Computed values

optPBE-vdW gives lead zirconate (PbZrO3) in Pbam ((001) biaxial strain, ε = +3%) a calculated direct gap Eg,dir of 2.913 eV. HSE06 gives Sn6SSe3Te2 in P3m1 a calculated direct gap Eg,dir of 0.328 eV. HSE06 gives ScPb2TaO6 (scandium lead tantalum oxide) in P4/mmm a calculated direct gap Eg,dir of 3.125 eV. HSE06 gives α-magnesium sesquicarbide (+2% biaxial (001) strain at constant perpendicular cell length) a calculated direct gap Eg,dir of 3.337 eV, a directionally averaged hole effective mass (harmonic mean) of 1.163 m0, an energy difference ΔE with respect to the unstrained lattice of 7.610 meV/atom and a mean in-plane stress σ∥ (positive = tensile) of 4.797 GPa. LDA predicts that Pb3Hg2S5 (lead mercury sulfide) in C2/m has a calculated direct gap Eg,dir of 0.779 eV. HSE06 predicts that Al5GaP5As in Pmm2 has a calculated direct gap Eg,dir of 2.168 eV and a directionally averaged hole effective mass (harmonic mean) of 0.322 m0. PBEsol gives Pb2La2ZnW2O12 in R-3 a calculated direct gap Eg,dir of 2.721 eV. HSE06+D3 predicts that C2H6N10S2 in P-1 ((001) biaxial strain, ε = +0.5%) has a calculated direct gap Eg,dir of 3.475 eV, an energy difference ΔE with respect to the unstrained lattice of 0.002 meV/atom and a mean in-plane stress σ∥ (positive = tensile) of 0.246 GPa. HSE06 gives BaSiF in R-3m a calculated direct gap Eg,dir of 0.520 eV. HSE06+D3 predicts that PN9 in R-3 has a calculated direct gap Eg,dir of 4.369 eV and a directionally averaged hole effective mass (harmonic mean) of 4.290 m0. LDA predicts that hafnium tungstate (HfW2O8) in P-3m1 ((0001) biaxial strain, ε = +2%) has a calculated direct gap Eg,dir of 3.537 eV. HISS gives HgBi2O4 (mercury bismuth oxide) in C2/m a calculated direct gap Eg,dir of 3.608 eV. optB88-vdW gives C2H7N3O2 in P-1 (at 4 GPa) a calculated direct gap Eg,dir of 3.591 eV. HSE06 predicts that CsRbNa2Cd2O4 in C2 ((001) biaxial strain, ε = -2.4%) has a calculated direct gap Eg,dir of 2.682 eV. HSE06 predicts that CuIn3Sb2Te2 in P-4m2 has a calculated direct gap Eg,dir of 0.483 eV. HSE06 predicts that In2Ga4AlP7 (indium gallium aluminum phosphide) in R3m (at 1.5 GPa) has a calculated direct gap Eg,dir of 2.162 eV. rVV10 gives C14H9I in Pnma (at 3 GPa) a calculated direct gap Eg,dir of 2.310 eV. DSH predicts that C22H12N2O2S in P-1 (at 4 GPa) has a calculated direct gap Eg,dir of 1.627 eV. PBEsol predicts that LaHfSbO6 in P312 (+1% biaxial strain in the (11-20) plane) has a calculated direct gap Eg,dir of 3.367 eV. LAK gives molybdenum trioxide (MoO3) in Cmcm (uniaxial strain ∥ [010]: +0.5%) a calculated direct gap Eg,dir of 1.386 eV. Experiment gives MoO3 (orthorhombic alpha-MoO3, Pnma) a smallest direct gap of 3.2 eV (nanostructure, diffuse reflectance spectroscopy). RS-DDH predicts that silver niobate (AgNbO3) in C2/m has a calculated direct gap Eg,dir of 3.244 eV. As measured, AgNbO3 (Pbcm) has a band gap of 2.8 eV (polycrystal, UV-vis absorption). DD-PBE0 predicts that Cs2NaNF6 in Fm-3m (at 9 GPa) has a calculated direct gap Eg,dir of 5.926 eV. LDA gives Cd6S5Te in R3 (at 1.5 GPa) a calculated direct gap Eg,dir of 0.894 eV. SCAN gives HfTi7N8O4 in Imm2 a calculated direct gap Eg,dir of 1.080 eV.